According to r²SCAN, Sc8B8N3Cl (space group P3m1, no. 156) has a volume of 11.2 Å³/atom. According to HSEsol, BaH2 (space group Fm-3m, no. 225) has a net moment of 0.00 μB/atom. At the the study of a defect (r²SCAN+rVV10, against HSE06's band edges) level, a hydrogen interstitial defect in Na3GeTe3 (space group P21/c, no. 14) shows a defect's formation energy in mid-gap, under the growth that favours it of 1.53 eV and a formation energy of interstitial H⁺ at the valence-band top of 0.50 eV. At the r²SCAN level, NbMo2Ga2B4 (space group Immm, no. 71) shows a shear modulus of 164 GPa and a Young's modulus of 403 GPa. At the r²SCAN level, Ca2Pb3O8 (space group C2/m, no. 12) shows an energy of formation of -1.71 eV/atom. At the r²SCAN level, the (010) surface of Pb2AcBr2F5 (space group C2/m) shows an ionization energy of 7.46 eV. At the GGA-PBEsol level, a (110)-oriented surface of CsCl-type RuAl shows a work function of 4.80 eV. According to r²SCAN, AlO(OH) (space group Pnma, no. 62) has a shear modulus of 87 GPa and a Young's modulus of 215 GPa. As measured, AlO(OH) (Pmn21) has a shear modulus of 145.2 GPa (single crystal, Brillouin scattering).